DFT results

According to r2SCAN, K2HfCl2I4 (C2/m) (+2.4% uniaxial strain along [001]) has a strain energy per atom of 1.260 meV per atom and a tension-positive uniaxial stress of 0.425 GPa.

According to PBEsol, Ge₃SSe₂ (#15) has a density of 5.462 g/cm^3, an average nearest-neighbor distance ⟨d_NN⟩ of 2.709 Å, a lattice constant a of 6.719 Å, a b lattice parameter of 11.65 Å, a cell parameter along the c axis of 6.721 Å and a conventional unit-cell parameter β of 109.5 deg.

At the TASK level, InGa₂AlAs₄ (#156) shows a theoretical E_g (direct) of 1.282 eV.

At the PBEsol level, Co₂Zn₂Ge (#164) ([112̄0] axis strained uniaxially by -1.6%) (remark: without LO-TO splitting) shows a maximum zone-center phonon frequency (no LO-TO splitting) of 307 1/cm.

According to OFR2, WNbCN (Pmma) has a DOS near E_F (about ±0.2 eV) of 0.222 states/eV per atom.

At the HSE06 level, Ba₂Pd₃ (#71) shows a V/N of 25.6 Å³ per atom.

According to HSE06, CdZnSSe (#6) has a theoretical bandgap energy of 2.03 eV. As measured, Cd0.5Zn0.5S0.5Se0.5 (wurtzite, P63mc) has a band gap of 2.43 eV (film, 300 K, optical transmission).

At the Stillinger-Weber (force field) level, Zn₂Hg₄Se₅Te (#156) (biaxially strained by +3% in the (101̄0) plane, cell otherwise fixed) shows a lowest Γ-point phonon frequency excluding acoustic modes (imaginary reported as negative) of 23.19 1/cm.

According to PET-OMat-S (machine-learned potential), TiAgAl₂ (#225) has a V/N of 16.4 Å³ per atom.

According to PET-OMat-S (machine-learned potential), Li3ScAs2 (P-3m1) has an arithmetic mean of the Voigt and Reuss shear moduli of 43.97 GPa, a Hill-averaged Young's modulus of 104.6 GPa, an elastic stiffness constant C11 of 124.3 GPa, an elastic stiffness constant C12 of 29.57 GPa, an elastic stiffness constant C13 of 23.94 GPa and an elastic stiffness constant C33 of 103.8 GPa.

According to AM05, Cd₃HgSb₄As₄ (#160) has a V/N of 24.6 Å³ per atom.

According to PBEsol, ZrNb₃C₂N₂ (#47) has a θ_D from the mean sound velocity of 725.1 K.

According to PBEsol, Ga4Al2N5Sb (P3m1) has a V/N of 13.5 Å³ per atom.

At the PBEsol level, AuZn (#51) shows a V/N of 15.3 Å³ per atom. When AuZn (Pm-3m) is measured, the volume is 15.48 Å³/atom (diffraction).

According to HSE06, Mg₂HfZn₆ (#191) has a formation energy of -0.11 eV per atom.

At the MS0 level, Sr₂IrCuC (#123) shows a DOS near E_F (about ±0.2 eV) of 0.357 states/eV per atom.

According to MACE-MPA-0 (machine-learned potential), TiSi₂Se₆ (#162) has a V/N of 21.1 Å³ per atom.

At the SG4 level, SnGe₂Si₅ (#111) shows a V/N of 22.0 Å³ per atom.

At the SevenNet-0+D3(BJ) (machine-learned potential) level, Ga₂TaNbO₈ (#3) (remark: without LO-TO splitting) shows a maximum zone-center phonon frequency (no LO-TO splitting) of 787 1/cm.

According to DD-RSH-CAM, hexagonal CdSe has a theoretical E_g (direct) of 1.709 eV. Experiment gives it a band gap of 1.7 eV (bulk).

At the optB86b-vdW level, RhZnCu₄ (#216) (using the RhAuCu₄ cell parameters) shows a DOS near E_F (about ±0.2 eV) of 0.490 states/eV per atom.

According to r2SCAN, CsCl-type TiCo (under biaxial strain of +2% in the (110) plane) has a theoretical bandgap energy of 0.00 eV. As measured, unstrained TiCo (Pm-3m) has a band gap of 0 eV (a metal, no gap).

At the RPA@r2SCAN level, SiGe (#51) shows an E − E_ZB of 0.51 meV per atom.

According to PBEsol, YIn₆GaN₈ (#156) has a formation energy of -0.22 eV per atom.

According to PBEsol, Mg₂LuAg (#216) has a bulk modulus K of 59 GPa.

According to N12, TaSi₂C₃ (#156) ([0001] axis strained uniaxially by +2%) has a V/N of 11.4 Å³ per atom.

At the vdW-DF-cx level, Sc₂SeP (#166) shows a DOS near E_F (about ±0.2 eV) of 0.402 states/eV per atom and an average Fermi velocity of 5.424 10⁵ m/s.

At the r2SCAN+D4 level, Au₃InSb₂ (#139) shows a DOS near E_F (about ±0.2 eV) of 0.389 states/eV per atom.

At the r2SCAN+SOC level, Li₃Ag₂AuAt₆ (#157) (remark: doubtful: it includes the strain energy of another functional's geometry) shows a formation energy of -0.50 eV per atom.

At the r2SCAN level, Sc₂SbTe (#123) shows a lowest Γ-point phonon frequency excluding acoustic modes (imaginary reported as negative) of 62.31 1/cm, a phonon contribution to the basal-plane electrical resistivity at 300 K of 28.19 μΩ cm, a ρ_ph(300 K) along c of 24.14 μΩ cm, an electron-phonon coupling parameter of 0.309 and an electron mean free path (EMFP) at 300 K of 6.811 nm.

According to HSE06, MgZn₄Se₂Te₃ (#160) has a lattice constant a of 4.255 Å, a cell parameter along the c axis of 52.53 Å, a density of 4.999 g/cm^3, an average nearest-neighbor distance ⟨d_NN⟩ of 2.570 Å, a minimum distance from Mg to its nearest neighbors of 2.711 Å and a distance from Mg to its farthest first-shell neighbor of 2.794 Å.

According to PET-OMAD-S (machine-learned potential), SrPtAl₂Si (#107) has a formation energy of -0.78 eV per atom.